When monoclinic intermetallic FeCo4Ni8(100) (space group C2/m, #12) (t_film = 3.9 Å) is calculated with HSE06 hybrid DFT, the N(E) within ~0.2 eV of E_F is 0.205 states/eV per atom, the spin polarization ratio near the Fermi energy is 12.70 % and the largest single-site spin moment (m_max) is 3.155 μ_B. When a neutral vacant Nb site (Va(Nb)) (site 1 of 2) in hexagonal NbC (niobium(IV) carbide) (space group P63/mmc, #194) (48-atom supercell) is calculated with r2SCAN+SOC, the N(E) within ~0.4 eV of E_F is 0.327 states/eV per atom. When a two-dimensional structure of InSbTe2 is calculated with v2-sregTM (remark: doubtful), the N(E) within ~0.4 eV of E_F is 0.304 states/eV per atom. We ran PBEsol+D3(BJ) on a (001) slab of orthorhombic Na5InO4 (sodium indium oxide) (space group Pmmn, #59) (t_film = 10.9 Å) and found that its ionisation energy is 4.20 eV. We ran DFT (PBEsol) on tetragonal intermetallic Ta3Mn (space group P4/mmm, #123) and found that its theoretical E_g is 0.00 eV. We ran MACE-MPA-0 (machine-learned potential) on monoclinic intermetallic Mn6Fe3CoNi2 (space group Cm, #8) and found that its volume is 10.8 Å³/atom. When monoclinic Ag5Te2Se(010) (space group C2/c, #15) (t_film = 13.4 Å) is calculated with r2SCAN meta-GGA, the workfunction is 5.33 eV. We ran HSE06 hybrid DFT on a N substitutional on O (N(O)) (site 2 of 5) in orthorhombic LuScHfO5 (lutetium scandium hafnium oxide) (space group Cmc21, #36) (on 1 of 20 sublattice sites) and found that its theoretical largest spacing between adjacent energy levels near the Fermi level is 3.571 eV, its theoretical electronic gap between occupied and empty levels is 2.004 eV, its net spin magnetisation per cell is 1 μ_B and its largest single-site spin moment (m_max) is 0.684 μ_B. We ran AM05 on triclinic ordered Cd0.5Hg0.25Mg0.125Zn0.125Te (space group P1, #1) and found that its theoretical E_g is 0.57 eV. We ran PET-MAD-S 1.6 (machine-learned potential) on cubic Cs2PdH6 (cesium palladium hydride) (space group Fm-3m, #225) and found that its Hill shear modulus is 3.59 GPa, its VRH Young's modulus is 9.76 GPa, its c11 is 17.64 GPa, its c12 is 8.52 GPa, its c44 is 3.06 GPa and its Poisson's ratio (Hill) is 0.359. We ran HSE06 hybrid DFT on the (100) surface of BaCa2Au2 (space group I4/mmm) (4.8 Å film) (remark: doubtful) and found that its N(E) within ~0.2 eV of E_F is 0.675 states/eV per atom. When an In substitutional on Ge (In(Ge)) (site 3 of 3) in orthorhombic Ca2NbPt3Ge4 (calcium niobium platinum germanide) (space group C222, #21) (on 1 of 12 sublattice sites) is calculated with r2SCAN meta-GGA, the lattice parameter along the a axis is 5.928 Å, the b lattice parameter is 5.939 Å, the unit-cell parameter c is 11.05 Å, the average distance from the dopant site to its 5 nearest neighbors is 2.757 Å and the relative change in mean atomic volume is 1.614 %. We ran SCAN+rVV10 on tetragonal SrMnSb2 (strontium manganese antimonide) (space group P4/nmm, #129) (remark: not the ground state) and found that its N(E) within ~0.2 eV of E_F is 0.579 states/eV per atom, its spin polarization ratio near the Fermi energy is -18.06 % and its largest single-site spin moment (m_max) is 3.897 μ_B. Measurements on SrMnSb2 (orthorhombic Pnma) find an ordered moment of 3.8 μB (for Mn, neutron diffraction). When a (100) film of SrFeCoSi2 (about 12 Å thick, with Ba for the outermost Sr) is calculated with DFT (PBEsol), the mean distance to the closest neighbouring atom is 2.409 Å, the distance between the outermost atomic planes is 10.68 Å and the nearest-neighbor distance between a substituted site and the rest of the film is 3.305 Å. We ran r2SCAN+D3(BJ)-ATM+SOC on Ag substituting for Cd (site 2 of 3) in Cd3Zn3SeTe5 (space group P1) (1 in 6) (remark: doubtful: it includes the strain energy of another functional's geometry) and found that its substitution energy E_sub is 1.26 eV. We ran SCAN+rVV10 on CsTiTe2 (space group C2/c) and found that its volume is 40.9 Å³/atom. We ran r2SCAN meta-GGA on orthorhombic intermetallic Au3CuGa2 (space group Pmmn, #59) and found that its lattice parameter along the a axis is 3.415 Å, its b lattice parameter is 10.75 Å, its unit-cell parameter c is 5.344 Å, its density is 13.44 g/cm3, its mean distance to the closest neighbouring atom is 2.593 Å and its shortest interatomic contact is 2.563 Å. We ran r2SCAN+SOC on Au substituting for Ag (site 2 of 4) in AgAl (space group Fmm2) (1 in 12) and found that its N(E) within ~0.4 eV of E_F is 0.333 states/eV per atom. When the (10-10) surface of WTiC2 (space group P31m) (5.9 Å film) is calculated with TM (remark: doubtful: it includes the strain energy of another functional's geometry), the E_surf is 2.55 J/m^2. We ran mBEEF on trigonal intermetallic Mg6PtAg2(10-11) (space group P-3m1, #164) (t_film = 14.7 Å) and found that its N(E) within ~0.2 eV of E_F is 0.388 states/eV per atom. When cubic Sr2HfAlO6 (strontium hafnium aluminum oxide) (space group Fm-3m, #225) is calculated with vdW-DF, the N(E) within ~0.4 eV of E_F is 0.499 states/eV per atom. When the (110) surface of BaVS3 (space group C2221) (17.2 Å film) is calculated with MACE-MPA-0 (machine-learned potential), the E_surf is 0.27 J/m^2. When a neutral vacant Pd site (Va(Pd)) (5-fold site) in tetragonal Pd2BaGeAs (space group I4/mmm, #139) (30-atom supercell) is calculated with DFT (PBEsol), the N(E) within ~0.4 eV of E_F is 0.471 states/eV per atom. We ran DFT (PBEsol) on AgInHfS3 (space group Cmcm) and found that its bulk modulus is 55 GPa.